Simulation summary

1. Ta₂O₅ (tantalum pentoxide) in Cmmm, no. 65, +1.5% shear deformation between [010] and [100]: LDA energy relative to the unstrained cell 0.107 meV/atom, shear stress 0.166 GPa
2. ZrTiCu₂ in P4mm, no. 99: PET-OMat-S (machine-learned potential) volume 16.0 Å³/atom
3. Ba₃CaN₂O in P4/mmm, no. 123: GGA-PBE volume 24.9 Å³/atom
4. monoclinic LiYO₂ in P2₁/c, no. 14, (001) biaxial strain, ε = -2.4%: GGA-PBE volume 12.8 Å³/atom; vs expt.: unstrained LiYO2 (P21/c): volume 12.87 Å³/atom (diffraction)